Computed values

Within r2SCAN+rVV10, C12H12AgN3O3S in #2 is found to have a C11 of 25.7 GPa, a C12 of 9.1 GPa, a C13 of 14.0 GPa, a C22 of 22.8 GPa, a C23 of 8.1 GPa and a C33 of 22.7 GPa.
CuNi2CoSc4 in #166 was studied in DFT-r2SCAN, where its occupation n_3d per Cu atom equals 9.7 and its Cu 3d-band center vs. EF (occupied states) equals -3.44 eV.
CrB-type strontium monogermanide was studied in DFT-r2SCAN, where its volume equals 28.8 Å3/atom. In experiments on it, the volume is 28.46 Å³/atom (diffraction).
CuLi4TeO6 in #5 was studied in r2SCAN+U, where its E_hull equals 0.0 meV/atom, its density ρ equals 4.69 g/cm³ and its heat of formation with spin-orbit effects included equals -1.782 eV/atom.
Within r2SCAN+rVV10, EuLiK2Cl6 in #225 is found to have a magnetic polarization J of 0.26 T.
Pt4Pd3Ir in #139 was studied in DFT-r2SCAN, where its average partial charge on iridium by Bader partitioning equals 0.13 e, its average partial charge on palladium by Bader partitioning equals 0.13 e and its average partial charge on platinum by Bader partitioning equals -0.13 e.
Within r2SCAN+rVV10, Sr3GeS4 in #25 is found to have an average partial charge on strontium by Bader partitioning of 1.52 e, an average partial charge on germanium by Bader partitioning of 0.84 e and an average partial charge on sulfur by Bader partitioning of -1.35 e.
Within DFT-r2SCAN, ordered Zr0.5Ti0.5W2 in #216 is found to have an intensity reflection coefficient at 450 nm of 56 %, an intensity reflection coefficient at 550 nm of 59 %, an intensity reflection coefficient at 633 nm of 60 % and an intensity reflection coefficient at 650 nm of 59 %.
Sr3IrGe3 in Cmcm was studied in DFT-r2SCAN, where its ε′(633 nm) equals 5.2 and its optical dielectric constant (imaginary part, 633 nm) equals 15.
Ru6Th2C5 in #127 was studied in DFT-r2SCAN, where its intensity reflection coefficient at 450 nm equals 47 %, its intensity reflection coefficient at 550 nm equals 49 %, its intensity reflection coefficient at 633 nm equals 54 % and its intensity reflection coefficient at 650 nm equals 54 %.
Within DFT-r2SCAN, Cu4Pd8Sr in #139 is found to have a DOS at EF of 0.57 per eV per atom.
Within r2SCAN+U+rVV10, Co2CsSbBr8 in #148 is found to have an average volume of cesium atoms by Bader partitioning of 39.1 Å^3, an average volume of cobalt atoms by Bader partitioning of 14.1 Å^3, an average volume of antimony atoms by Bader partitioning of 20.5 Å^3 and an average volume of bromine atoms by Bader partitioning of 36.7 Å^3.
Within r2SCAN shifted to the HSE06 gap, UCuLiS3 in #63 is found to have a long-wavelength refractive index of 2.48, an electronic dielectric constant of 6.17, a n(589 nm) of 2.70, a long-wavelength Δn of 0.304, an optical birefringence at 589 nm of 0.443 and a direct absorption onset at α = 1 μm⁻¹ of 2.49 eV.
Within r2SCAN+rVV10, Sr4GeS5 in #79 is found to have an n-type DOS effective mass of 0.62 mₑ, a CB effective density of states at room temperature of 1.2e+19 per cm³, an energy difference between the first and second conduction bands of 0.45 eV, a mh* of 2.0 mₑ, a density of states effective mass of holes of 6.1 mₑ and an effective valence band density of states (300 K) of 3.8e+20 per cm³.
Ni3Ca2 in #64 was studied in DFT-r2SCAN, where its intensity reflection coefficient at 450 nm equals 54 %, its intensity reflection coefficient at 550 nm equals 54 %, its intensity reflection coefficient at 633 nm equals 56 % and its intensity reflection coefficient at 650 nm equals 56 %.
Within r2SCAN+rVV10, MgSe2O6F2 in P-3 is found to have a principal EFG component Vzz at the Mg site of -0.039 ×10²¹ V/m², an EFG asymmetry parameter η at the Mg site of 0.00, a magnitude of e²qQ/h at the Mg site of 0.187 MHz, a highest zero-field quadrupole resonance frequency of the Mg nuclei of 0.056 MHz, a principal EFG component Vzz at the Se site of 16.0 ×10²¹ V/m² and an EFG asymmetry parameter η at the Se site of 0.00.